LaPtSn2Si (space group I4mm, tetragonal) was studied in PBEsol+U+SOC, where its DOS near E_F (about ±0.2 eV) equals 0.312 states/eV per atom.

Within vdW-DF3-opt1, TlInS (space group Cmcm) is found to have a DOS near E_F (about ±0.2 eV) of 0.156 states/eV per atom.

Within HSE06, CoNi2Ag (space group R-3m, rhombohedral) (remark: doubtful: the cell isn't fully relaxed) is found to have a DOS near E_F (about ±0.2 eV) of 0.325 states/eV per atom, a spin polarisation near the Fermi level of -28.88 % and a largest on-site spin moment of 2.062 Bohr magnetons.

Zr2NbMo3 (space group R-3m, rhombohedral) was studied in PBEsol, where its DOS near E_F (about ±0.2 eV) equals 0.654 states/eV per atom, its modulus of rigidity (Hill average) equals 60.75 GPa, its isotropic Young's modulus in the Voigt–Reuss–Hill (VRH) scheme equals 164.5 GPa, its c11 equals 276.9 GPa, its c12 equals 152.1 GPa and its c13 equals 139.1 GPa.

Within LDA, Si3C (space group C2/m, monoclinic) (+1.5% (001) biaxial strain, out-of-plane dimension fixed) is found to have a DOS near E_F (about ±0.2 eV) of 0.248 states/eV per atom, an E(ε) − E(0) of 4.435 meV per atom and a ⟨σ_∥⟩ (tension positive) of 3.227 GPa.

LaIrGe2Si (space group I4mm, tetragonal) was studied in PBEsol, where its DOS near E_F (about ±0.2 eV) equals 0.327 states/eV per atom, its modulus of rigidity (Hill average) equals 60.19 GPa, its isotropic Young's modulus in the Voigt–Reuss–Hill (VRH) scheme equals 154.6 GPa, its c11 equals 210.0 GPa, its c12 equals 62.50 GPa and its c13 equals 85.09 GPa.

ordered TiSSe0.5Te0.5 (space group P3m1, trigonal) was studied in r2SCAN+D3(BJ), where its DOS near E_F (about ±0.2 eV) equals 0.370 states/eV per atom.

TiMoS3Se (space group Cm) was studied in optB86b-vdW, where its DOS near E_F (about ±0.2 eV) equals 0.584 states/eV per atom.

Ti3TaZn2 (space group P-3m1) was studied in r2SCAN, where its DOS near E_F (about ±0.2 eV) equals 1.191 states/eV per atom, its free-carrier plasma energy averaged over all directions equals 2.989 eV, its intraband plasma frequency ω_p (E ∥ ab) equals 2.815 eV, its unscreened plasma frequency along c equals 3.310 eV, its direction-averaged ρλ equals 12.41 10⁻¹⁶ Ω m² and its ρ_0λ within the basal plane equals 13.86 10⁻¹⁶ Ω m².

TaWSe2Te2 (space group P3m1, trigonal) was studied in HSE06, where its DOS near E_F (about ±0.2 eV) equals 0.391 states/eV per atom.

Nb3TiC2Sn2 (space group P3m1, trigonal) was studied in HSE06, where its DOS near E_F (about ±0.2 eV) equals 0.352 states/eV per atom.

La2PdZnAs2O2 (space group P-4m2) (+1.6% uniaxial strain along [100], other dimensions held) was studied in LDA, where its DOS near E_F (about ±0.2 eV) equals 0.459 states/eV per atom.

YScCu2Ga2 (space group P-3m1) was studied in r2SCAN, where its DOS near E_F (about ±0.2 eV) equals 0.382 states/eV per atom, its free-carrier plasma energy averaged over all directions equals 4.038 eV, its intraband plasma frequency ω_p (E ∥ ab) equals 4.145 eV, its unscreened plasma frequency along c equals 3.813 eV, its direction-averaged ρλ equals 18.07 10⁻¹⁶ Ω m² and its ρ_0λ within the basal plane equals 17.99 10⁻¹⁶ Ω m².

Within rMS-RPBEl, epsilon-triiron nitride is found to have a DOS near E_F (about ±0.2 eV) of 0.632 states/eV per atom, a spin polarisation near the Fermi level of -45.75 % and a largest on-site spin moment of 2.253 Bohr magnetons. As measured, it has an ordered moment of 2 μB (powder, for Fe, SQUID magnetometry).

YLa2Ga3 (space group P4/mmm, tetragonal) was studied in r2SCAN+SOC, where its DOS near E_F (about ±0.2 eV) equals 0.449 states/eV per atom.

HfCo2Ag (space group P4/mmm, tetragonal) was studied in BEEF-vdW, where its DOS near E_F (about ±0.2 eV) equals 0.731 states/eV per atom, its ⟨v_F⟩ equals 2.077 10⁵ m/s, its spin polarisation near the Fermi level equals -87.38 %, its modulus of rigidity (Hill average) equals 80.02 GPa, its isotropic Young's modulus in the Voigt–Reuss–Hill (VRH) scheme equals 205.0 GPa and its c11 equals 242.2 GPa.